Simulation summary

formula; space group; system; functional; remark; result; experiment
MgZnSiO4; No. 24; neutral zinc vacancy, 28-site supercell; LDA; -; "calculated maximum gap around the Fermi energy 3.585 eV; calculated energy gap between occupied and unoccupied states 0.000 eV"; -
gallium indium nitride Ga2InN3; No. 156; magnesium-on-indium substitution, sublattice concentration 1/4; PBE; doubtful: it includes the strain energy of another functional's geometry; substitution energy -0.76 eV; -
intermetallic Pd2Ni3; -; (100) surface slab, thickness ≈ 7 Å, indexed as {211} in the underlying cubic cell, Au substituted for the outermost Pd; WC; -; net magnetic moment μ 0.47 Bohr magnetons per atom; -
Sb2SeTe2; No. 6; -; PBE; -; calculated electronic band gap 0.24 eV; Sb2SeTe2 (alloy, R-3m): band gap 0.38 eV (4.2 K, infrared transmission)